Simulation summary

* Al2S3 (R-3c), biaxial ε∥ = +3%, (0001) plane: DFT (PBE) (remark: without LO-TO splitting) highest-frequency Γ mode without LO–TO splitting 374 cm⁻¹
* SiS2 (P2_1/c): revPBE+D3(BJ) (remark: without LO-TO splitting) highest-frequency Γ mode without LO–TO splitting 597 cm⁻¹ [measured: SiS2 (bulk chain structure of edge-sharing tetrahedra, Ibam): highest zone-centre phonon 630 cm⁻¹ (Raman)]
* Sb2Te3 (R-3m), -0.75% uniaxial strain along [11-20]: DFT-LDA (remark: without LO-TO splitting) highest-frequency Γ mode without LO–TO splitting 168 cm⁻¹ [measured: unstrained Sb2Te3 (rhombohedral, R-3m): highest zone-centre phonon 165 cm⁻¹ (Raman spectroscopy)]
* RbAgO (P4/nmm): DFT (PBEsol) (remark: without LO-TO splitting) highest-frequency Γ mode without LO–TO splitting 572 cm⁻¹
* Co2PtNi (Pmmm): SevenNet-0 (machine-learned potential) (remark: without LO-TO splitting) highest-frequency Γ mode without LO–TO splitting 254 cm⁻¹
* Li3Ag3Cl5Br (P3m1): SevenNet-l3i5 (machine-learned potential) (remark: without LO-TO splitting) highest-frequency Γ mode without LO–TO splitting 352 cm⁻¹
* PbZnSSe (P4/mmm): DFT (PBEsol) (remark: without LO-TO splitting) highest-frequency Γ mode without LO–TO splitting 227 cm⁻¹
* Ba2ZrTiO6 (Fm-3m), biaxial ε∥ = +1.6%, (110) plane: r2SCAN meta-GGA (remark: without LO-TO splitting) highest-frequency Γ mode without LO–TO splitting 755 cm⁻¹
* ScGaAl2N4 (P4mm), -1% uniaxial strain parallel to [100]: DFT (PBE) (remark: without LO-TO splitting) highest-frequency Γ mode without LO–TO splitting 727 cm⁻¹
* RhCo (Pm-3m): DFT (PBE) (remark: without LO-TO splitting) highest-frequency Γ mode without LO–TO splitting 185 cm⁻¹
* zinc blende GaSb, +1.5% uniaxial strain parallel to [111]: PET-OMAD-S (machine-learned potential) (remark: without LO-TO splitting) highest-frequency Γ mode without LO–TO splitting 213 cm⁻¹ [measured: GaSb (F-43m): highest zone-centre phonon 226 cm⁻¹ (by Raman scattering, on a bulk sample)]
* Mn2SiO4 (Fd-3m): rigid-ion Morse (force field) (remark: not the ground state; without LO-TO splitting) highest-frequency Γ mode without LO–TO splitting 858 cm⁻¹
* hcp Ni (P6_3/mmc), -1.6% uniaxial strain parallel to [1-100]: DFT (PBEsol) (remark: without LO-TO splitting) highest-frequency Γ mode without LO–TO splitting 306 cm⁻¹
* SnSiC2 (P6_3mc), biaxial ε∥ = -2.4%, (0001) plane: DFT (PBE) (remark: without LO-TO splitting) highest-frequency Γ mode without LO–TO splitting 880 cm⁻¹
* MgCdZn2O4 (Pm): DFT (PBEsol) (remark: without LO-TO splitting) highest-frequency Γ mode without LO–TO splitting 546 cm⁻¹
* CoCl2, freestanding sheet, strained +2.4% along both in-plane axes: r2SCAN meta-GGA (remark: without LO-TO splitting) highest-frequency Γ mode without LO–TO splitting 251 cm⁻¹
* Ga2PAs (P3m1): GFN1-xTB (tight binding) (remark: without LO-TO splitting) highest-frequency Γ mode without LO–TO splitting 301 cm⁻¹
* In2SeS, freestanding sheet: MACE-MPA-0 (machine-learned potential) (remark: without LO-TO splitting) highest-frequency Γ mode without LO–TO splitting 265 cm⁻¹
* BaSn3 (Pm-3m): DFT (PBEsol) (remark: without LO-TO splitting) highest-frequency Γ mode without LO–TO splitting 138 cm⁻¹
* IrSn2 (Fm-3m), pressure: 2 GPa: PW91 (remark: without LO-TO splitting) highest-frequency Γ mode without LO–TO splitting 147 cm⁻¹
* ZnCdTa2O7 (Imma): MACE-MPA-0 (machine-learned potential) (remark: without LO-TO splitting) highest-frequency Γ mode without LO–TO splitting 928 cm⁻¹
* ZrTaN2 (P-3m1): r2SCAN meta-GGA (remark: without LO-TO splitting) highest-frequency Γ mode without LO–TO splitting 482 cm⁻¹
* CaSrO4 (I422): DFT (PBEsol) (remark: without LO-TO splitting) highest-frequency Γ mode without LO–TO splitting 875 cm⁻¹
* Li2AgCl3 (Immm): MACE-MPA-0+D3(BJ) (machine-learned potential) (remark: without LO-TO splitting) highest-frequency Γ mode without LO–TO splitting 295 cm⁻¹
* ScCu2InO4 (P-3m1), biaxial ε∥ = +2%, (0001) plane: DFT (PBEsol) (remark: without LO-TO splitting) highest-frequency Γ mode without LO–TO splitting 726 cm⁻¹
* Nb2Ta2CN3 (Cmmm): PET-MAD-S 1.6 (machine-learned potential) (remark: without LO-TO splitting) highest-frequency Γ mode without LO–TO splitting 757 cm⁻¹
* MgZn2HgSe4 (Pmm2), -1% biaxial strain in the (001) plane: DFT (PBE) (remark: without LO-TO splitting) highest-frequency Γ mode without LO–TO splitting 298 cm⁻¹
* YGaO3 (R-3c): SevenNet-l3i5 (machine-learned potential) (remark: without LO-TO splitting) highest-frequency Γ mode without LO–TO splitting 680 cm⁻¹
* Ag2CdGeSe4 (I-42m): DFT (PBE) (remark: without LO-TO splitting) highest-frequency Γ mode without LO–TO splitting 249 cm⁻¹
* IrV2NbO8 (C2/m): PET-OMat-S (machine-learned potential) (remark: without LO-TO splitting) highest-frequency Γ mode without LO–TO splitting 704 cm⁻¹
* cubic CdTe: DFT (PBEsol) (remark: without LO-TO splitting) highest-frequency Γ mode without LO–TO splitting 143 cm⁻¹ [measured: highest zone-centre phonon 141 cm⁻¹ (Raman scattering)]
* RuTi (Pm-3m), same cell size and shape as RuZr: r2SCAN meta-GGA (remark: without LO-TO splitting) highest-frequency Γ mode without LO–TO splitting 129 cm⁻¹